According to LAK, KInHf2O6 (I-42m) (at 4 GPa) has an average volume per atom of 12.8 Å³ per atom. At the PBEsol level, W₄Mo₃ (Fmm2) (-1% uniaxial strain parallel to [010]) shows an average volume per atom of 15.5 Å³ per atom. In the lab, BiI (C2/m) shows a volume of 39.78 Å³/atom (diffraction). At the PET-MAD-S 1.6+D3(BJ) (machine-learned potential) level, β-BiI (C2/m) shows an average volume per atom of 40.6 Å³ per atom. According to LDA, ScGe₂SbSe₅ (P3m1) (remark: doubtful: it includes the strain energy of another functional's geometry) has a formation energy of -0.63 eV atom⁻¹. At the HSE06@PBE level, CaMg₂Sb₂ (P3̄m1) shows a calculated energy gap of 1.33 eV. At the revTPSS level, BaNi₂As₂ (C2/m) shows a density of states N(E) averaged over approximately E_F ± 0.2 eV of 0.741 states/eV per atom. According to HSE03, ScInN₂ (R3̄m) (-0.75% uniaxial strain parallel to [0001]) has a calculated energy gap of 2.96 eV. In experiments on NiCl2 (R-3m), the ordered moment is 2.11 μB (CdCl2 type, for Ni). According to r2SCAN+rVV10, CdCl2-type NiCl₂ (R3̄m) has an elastic tensor component C44 of 7.10 GPa, a maximum site-projected spin moment of 1.591 μ_B and a Hill-averaged Poisson ratio of 0.259. According to PBEsol, ScCu₂InO₄ (P3̄m1) has a compression modulus of 142 GPa. According to PBEsol, InAlAsSb (P3m1) (remark: doubtful: the gap is so narrow that the bands may be crossed or inverted) has a calculated smallest valence-to-conduction band gap at the same k-point of 0.018 eV. According to PW91, Pb₄Sn₂S₄TeSe (Amm2) ((001) in-plane biaxial strain of +1%, no out-of-plane cell relaxation) has a calculated energy gap of 0.85 eV. Experiment gives unstrained SrRuO3 (perovskite) a saturation moment per atom of 0.32 μB (approximate, ground state). According to PBE, SrRuO₃ (I4/mcm) (+1.5% (001) biaxial strain) has a net magnetic moment μ of 0.34 Bohr magnetons per atom.